Computed values

| formula | space group | case | observed | theory | V/N [A^3/atom] |
|---|---|---|---|---|---|
| rock-salt LaP | Fm-3m | - | volume 27.34 Å³/atom (diffraction) | PBE | 27.7 |
| Sr2RuSnO6 | C2/m | - | - | SevenNet-l3i5 (machine-learned potential) | 13.3 |
| rhenium ditelluride (ReTe2) | Pa-3 | - | - | PET-OMat-S (machine-learned potential) | 23.5 |
| Cu6CTe | P-6m2 | - | - | PBE | 14.6 |
| BaIr2P2 | I4/mmm | - | volume 19.58 Å³/atom (diffraction) | PET-OMAD-S (machine-learned potential) | 19.5 |
| InScZnO4 | R3m | -1% uniaxial strain along [11-20] | - | SevenNet-l3i5 (machine-learned potential) | 13.1 |
| Ba2HfSnSe6 | P4/mmm | at p = 2.5 GPa | - | PBE | 29.2 |
| Y2Sc2InN5 | I4/mmm | -2.4% isotropic strain within the (001) plane | - | PET-OMAD-S (machine-learned potential) | 12.4 |
| Hf2N2Se | P-3m1 | - | - | SevenNet-0 (machine-learned potential) | 15.1 |
| CdAl2SnO6 | P-6m2 | - | - | r2SCAN | 12.3 |
| ZrTiO4 | I-4m2 | - | - | PET-OMat-S (machine-learned potential) | 13.1 |
| WRu3O8 | Pmmm | -0.5% isotropic strain within the (001) plane | - | PET-MAD-S 1.6 (machine-learned potential) | 10.6 |